First-principles data

* AgCuHgSnS₄ [I4̄], biaxial ε∥ = +0.5%, (100) plane: vdW-DF2 V/N 26 Å3/atom
* Sr₂Ca [R3̄m]: r2SCAN+SOC V/N 52 Å3/atom
* Ga₃AsSb₂ [Pmm2]: PET-OMat-S+D3(BJ) (machine-learned potential) V/N 27 Å3/atom
* MgCaAuAg [F4̄3m]: r2SCAN+SOC V/N 21 Å3/atom
* TaW7 [P4/mmm]: HSE06 hybrid DFT V/N 16 Å3/atom
* WGe5C6 [C222]: DFT (PBEsol) V/N 12 Å3/atom
* LaPdBi [F4̄3m]: DFT (PBEsol) V/N 27 Å3/atom
* high-temperature tetragonal niobium oxide phosphate: PET-OMat-S (machine-learned potential) V/N 13 Å3/atom; vs observed: NbPO5 (P4/n): volume = 11.97 Å³/atom (diffraction)
* FeB-type hafnium monosilicide: HSE06 hybrid DFT V/N 17 Å3/atom; vs observed: volume = 16.97 Å³/atom (diffraction)
* V5Ge [Cmmm], at 5 GPa: HSE06 hybrid DFT V/N 13 Å3/atom
* Cd₃Zn₂S₄Se [R3m]: r2SCAN meta-GGA V/N 24 Å3/atom
* Sc₅TiW₂Zn₄ [I4mm]: PET-OMat-S (machine-learned potential) V/N 18 Å3/atom
* Ag₅SnSb [P4/mmm]: PET-OMat-S (machine-learned potential) (remark: doubtful: it relaxed to a cell whose proportions differ from the given one's by over 8%) V/N 21 Å3/atom
* Ga₂Al₅P₄Sb₃ [R3m]: DFT (PBEsol) V/N 24 Å3/atom
* GaAl₂N₂As [I4̄m2]: MS1 V/N 14 Å3/atom
* InB4N3As2 [R3m]: vdW-DF2 V/N 12 Å3/atom
* Sr₃CaS₄ [P4/mmm]: MACE-MPA-0+D3(BJ) (machine-learned potential) V/N 26 Å3/atom
* ZrVNb₂ [Imm2]: r2SCAN meta-GGA V/N 18 Å3/atom
* SrGa₄ [Fmmm]: PET-MAD-S 1.6 (machine-learned potential) V/N 21 Å3/atom; vs observed: SrGa4 (I4/mmm): volume = 21.19 Å³/atom (diffraction)
* In₂Si [I4/mcm]: r2SCAN meta-GGA V/N 23 Å3/atom
* InGaAs₂ [Cmmm]: DFT (PBEsol) V/N 27 Å3/atom
* GaAlB₂Sb₄ [Cm]: DFT (PBEsol) V/N 23 Å3/atom
* oxygen [P4₂/mnm], P = 4.5 GPa: rVV10 (remark: doubtful: two programs disagree under rVV10) V/N 13 Å3/atom
* Bi2Te3 [C2/m]: r2SCAN+D4 V/N 35 Å3/atom; vs observed: Bi2Te3 (R-3m): volume = 33.87 Å³/atom (diffraction)